Computed values

crystal & space group & system & theory & remark & result & experiment \\
\hline
ThCr2Si2-type As₂CeNi₂ & - & - & r2SCAN & - & calculated band gap 0.00 eV & - \\
BLaNi₄ & P6/mmm & - & r2SCAN & - & density 8.26 g/cm³; energy above competing phases -2 meV/atom; cohesive energy 5.17 eV/atom; states at Fermi level 0.40 per eV per atom & - \\
C₃Nb₂Ta & C2/m & dilute O dopant & r2SCAN & - & heat of solution of O on C's site -2.98 eV; heat of solution of O on C's site at saturation 0.76 eV; change of volume by one atom of O on C's site 1.3 Å³ & - \\
AgAsF₆O₂S & P2₁/c & - & r2SCAN & - & net moment 0.00 μB/atom & - \\
BaNb₂O₆Ti₂ & P4/mmm & - & HSE06 & - & density 6.28 g/cm³; energy above competing phases 39 meV/atom & - \\
Ag₂GeHgSTe₃ & Cm & - & HSE06 with spin-orbit coupling where it matters, at 300 K & - & density-of-states mass of the holes in HSE06 0.34 mₑ & - \\
CuGaTe₄Zn₂ & I4̄2m & - & HSEsol & - & calculated band gap 1.74 eV & - \\
Cd₂₄Hg₇TcTe₃₂ & P4̄3m & - & r2SCAN+rVV10 & - & bulk modulus 43 GPa & - \\
B₆Mo₅ & Cmmm & - & r2SCAN & - & energy of formation -0.46 eV/atom & - \\
La₄Mg(103) surface & I4/mmm & - & r2SCAN+rVV10 & perhaps lowered by a distortion & surface energy 0.93 J/m2 & - \\
Ba₂O₉P₂V & C2/c & neutral vacant vanadium site (Va_V) & r2SCAN+U & - & change of the net moment by a vacancy -5 μB & - \\
chalcopyrite AIS & I4̄2d & - & HSE06 & - & calculated band gap 1.52 eV & band gap = 1.86 eV (300 K, polarized electroreflectance) \\